Compound & Space group & System & Method & Remark & Calculated electronic band gap [eV] & experiment \\
\hline
monazite-type LaVO4 & - & structure relaxed at the r²SCAN level & PBEsol with its own U and V & - & 4.40 & band gap 3.4 eV (monoclinic monazite, powder, 300 K, diffuse reflectance) \\
Ba2TbNbO6 & I4/m & - & HSE06+D3 & 4f levels left out & 4.72 & - \\
KSb5S8 & Pc & - & vdW-DF-cx & - & 1.36 & optical gap 1.82 eV (crystalline) \\
colquiriite-type LiSrAlF6 & - & - & PBE+D3 & - & 7.47 & optical gap 10.4 eV (optical absorption edge) \\
half-Heusler ZrNiSn & F-43m & on the r2SCAN structure & LC-ωPBE & - & 4.01 & band gap 0.5 eV (half-Heusler, single crystal, angle-resolved photoemission spectroscopy) \\
chalcopyrite LiGaTe2 & I-42d & - & rVV10 & - & 1.39 & band gap 2.31 eV (chalcopyrite) \\
tetragonal CsPb2Br5 & - & using the r2SCAN-rVV10 relaxed structure & G₀W₀@PBE & - & 4.61 & optical gap 3.8 eV (powder, diffuse reflectance onset) \\
β-FeSO4 & - & - & HSE06+D3 & D3 may have made this false & 4.01 & - \\
cristobalite-type BPO4 & I-4 & structure relaxed at the r²SCAN level & PBE0 & - & 10.29 & - \\
orthorhombic Ba2SiO4 & - & structure relaxed at the r²SCAN level & QSGW with the vertex & - & 8.77 & - \\
catangasite (Ca3Ga3TaSi2O14) & - & - & AM05 & - & 4.08 & - \\
γ-Si3N4 & Fd-3m & - & r²SCANh & - & 4.81 & band gap 5.05 eV \\
Cr2(SO4)3 & R-3 & - & PBE0 & - & 5.59 & - \\
ScCl3 & R-3 & - & LAK & - & 4.23 & - \\
K2PdSe10 & Pbam & - & r²SCAN0 & - & 2.65 & - \\
Tl4PbTe3 & I4/mcm & using the r2SCAN-rVV10 relaxed structure & GLLB-SC & - & 0.57 & band gap 0.19 eV (tetragonal, single crystal, ellipsometry / UV-vis diffuse reflectance) \\
diopside (CaMgSi2O6) & C2/c & - & vdW-DF3-opt2 & - & 5.13 & - \\
ZrSiO4 & I4_1/amd & structure relaxed at the r²SCAN level & QSGW & - & 8.71 & band gap 6.5 eV (body-centred tetragonal, approximate) \\
GaV4S8 & F-43m & on the r2SCAN structure & LAK & - & 0.00 & band gap 0.26 eV (cubic lacunar spinel, single crystal, 300 K, infrared reflectivity) \\
CsCl-type TlI & Pm-3m & - & r²SCAN0 & - & 3.24 & TlI (Cmcm): band gap 2.8 eV \\
Cd12Ge17B8O58 & P-4 & structure relaxed at the r²SCAN level & CAM-B3LYP & - & 6.92 & Cd12Ge17B8O58 (phase not stated): band gap 4.27 eV (powder) \\
InVO4 & Cmcm & - & B3LYP & - & 4.94 & - \\
Li2SiO3 & Cmc2_1 & - & DFT-PBE & - & 5.17 & - \\
demicheleite-(I) (BiSI) & - & - & optB88-vdW & - & 1.67 & band gap 1.59 eV \\
stephanite (Ag5SbS4) & - & - & vdW-DF-cx & - & 0.61 & band gap 1.62 eV (stephanite, powder, diffuse reflectance spectroscopy) \\
NaCl-type NaBr & - & using the r2SCAN-rVV10 relaxed structure & QSGW & - & 8.28 & band gap 7.5 eV (NaCl structure, approximate value) \\
Pb4V2O4(Se2O5)(SeO3)4 & Fdd2 & single point on the HSE06 geometry & DD-RSH-CAM with spin-orbit coupling & - & 5.22 & - \\
CdCl2-type CoCl2 & - & - & AM05 & it relaxed far from the starting structure & 0.00 & optical gap 3.35 eV (single crystal, charge-transfer absorption edge) \\
tetragonal Na3PS4 & - & - & DFT-r2SCAN & - & 2.68 & band gap 4.05 eV (powder, UV-vis diffuse reflectance) \\
monoclinic HfO2 & P2_1/c & - & DFT-PBE & - & 4.04 & band gap 5.7 eV (monoclinic) \\
AgIO3 & Pca2_1 & using the r2SCAN-rVV10 relaxed structure & DFT-HSE06 & - & 3.82 & band gap 3.4 eV (approximate value) \\
monoclinic NiP2 & - & - & DFT (LDA) & - & 0.23 & optical gap 0.73 eV (300 K, direct) \\